Simulation summary

Al2CuO4 (#227)
functional: HSE06
calculated band gap: 2.84 eV

Tl3VS4 (I-43m)
functional: HSE06+D3
calculated band gap: 2.73 eV
lab value: band gap 1.76 eV (cubic, photoconductivity)

BiTl2P2S7 (#15)
functional: LDA
lattice constant a: 22.634 Å
lattice constant b: 6.543 Å
lattice constant c: 17.798 Å
cell angle β: 120.45 degrees

rock-salt YbSe
functional: PBEsol
bulk modulus: 59 GPa
lab value: bulk modulus 61 GPa (powder, high-pressure X-ray diffraction)